PET-MAD-S 1.6 (machine-learned potential) predicts that Nb4ZrC2N3 in R3m has a ΔEf of -1.11 eV atom⁻¹.
DFT-PBE gives CoAgAl in P3m1 (remark: doubtful) a (ρλ)_ab of 10.51 10⁻¹⁶ Ω m².
PET-OMat-S (machine-learned potential) gives HgPbSeTe in R3m a volume of 30.0 A^3/atom.
LAK gives Al3Cu3Ni2 in P-6m2 a density of states N(E) averaged over approximately EF ± 0.2 eV of 0.483 states/eV per atom.
SevenNet-0 (machine-learned potential) predicts that Ge2ZrTiO6 in R3m (-2.4% uniaxial strain along [0001]) has an elastic strain energy of 2.347 meV per atom and a uniaxial stress (tension positive) of -2.268 GPa.
As measured, AlLaO3 (R-3c) has a band gap of 5.6 eV (perovskite). PBE+D3 predicts that rhombohedral AlLaO3 in R-3c has a theoretical VBM–CBM gap of 3.94 eV.
TPSS predicts that ReMoS2Se2 in Pm has a density of states N(E) averaged over approximately EF ± 0.4 eV of 0.182 states/eV per atom.
DFT-PBEsol gives ordered Sc0.6In0.4N in R-3m (under uniaxial strain of -1% in the [0001] direction) a theoretical Eg^dir of 1.197 eV.
DFT-PBE predicts that ScGaO3 in R3c (under uniaxial strain of +1.6% in the [11-20] direction) has a volume of 11.1 A^3/atom.
RPBE gives CuGa2SiN4 in P-6m2 (+2.25% biaxial strain in the (0001) plane) a theoretical VBM–CBM gap of 0.00 eV.
DFT-PBE gives Co2MoB4 in Immm (ε = -3% along [001], all other strain components zero) a nearest-neighbor distance averaged over all atoms of 1.907 angstrom, a minimum first-shell distance around B of 1.770 angstrom and a largest B–ligand distance in the first coordination shell of 2.035 angstrom.
Experimentally, unstrained Cs2SiF6 (Fm-3m) has a volume of 19.52 Å³/atom (diffraction). DFT (LDA) gives Cs2SiF6 in Fm-3m (under uniaxial strain of -2% in the [111] direction) a volume of 17.7 A^3/atom.
DFT-PBE predicts that ZrMnO3 in R3c (-3% biaxial (0001) strain at constant perpendicular cell length) (remark: doubtful) has a me* of 1.77 m_0.
EAM (force field) gives ordered W0.4Mo0.6 in Fmmm a volume of 15.8 A^3/atom.
Experimentally, Ni (Fm-3m) has a volume of 10.94 Å³/atom (293 K, diffraction). SCAN gives Ni a volume of 10.3 A^3/atom.
DFT-r2SCAN gives a sheet of PtSe2 a theoretical VBM–CBM gap of 1.59 eV.
RPBE gives Al4Ba in I4/mmm a volume of 24.0 A^3/atom.
DFT-r2SCAN predicts that ordered W0.25Mo0.75N in P3m1 (P3m1 site ordering, fraction of unlike pairs = 6%) has a ΔEf of -0.45 eV atom⁻¹.
rigid-ion Morse (force field) gives SnZnO3 in R32 an incompressibility of 160 GPa.
DFT-PBEsol gives AlGa2P2Sb in P3m1 a G_Hill of 38.62 GPa, an aggregate Young's modulus Y (VRH) of 97.93 GPa, an elastic modulus C11 of 126.2 GPa, an elastic modulus C12 of 46.41 GPa, an elastic modulus C13 of 36.25 GPa and an elastic modulus C33 of 142.5 GPa.
SevenNet-0 (machine-learned potential) gives AuLiF6 in R-3 (-1.6% (0001) biaxial strain) an elastic strain energy of 0.607 meV per atom and an average of the two in-plane principal stresses (tension taken as positive) of -0.482 GPa.
DFT-PBE predicts that MnOTe in Imm2 (+1% (001) biaxial strain) has a net magnetic moment μ of 0.00 μB per atom.
DFT-PBEsol gives ordered Sn0.5Ge0.5ScSbS4 in C222 (+1.5% (001) biaxial strain) an a-axis lattice constant of 7.704 angstrom, a cell parameter along the b axis of 10.87 angstrom, a lattice parameter c of 7.513 angstrom, a ρ of 4.125 g/cm³, a nearest-neighbor distance averaged over all atoms of 2.595 angstrom and a minimum first-shell distance around Ge of 2.602 angstrom.
DFT (LDA) gives PbScPI2 in P-6m2 a me* of 0.81 m_0.